Task: estimate the r2SCAN meta-GGA result for Ti4SnC2Se (P-6m2).
Answer: phonon-limited resistivity at 300 K 28 μΩ cm

Task: estimate the r2SCAN meta-GGA result for TaPdGe (P63mc).
Answer: resistivity times mean free path, ρλ (along c) 11.78 10⁻¹⁶ Ω m²

Task: estimate the DFT (PBEsol) result for AuAg4In3 (P-6m2).
Answer: energy of formation 0.0 eV/atom

In experiments on BN (hexagonal (layered), P63/mmc), the smallest direct gap is 6.42 eV (film, 300 K, photocurrent excitation spectroscopy).
Q: What does HSE06 hybrid DFT give for c-BN (ε_[111] = -0.5%, uniaxial)?
A: The calculated smallest direct gap is 10.47 eV.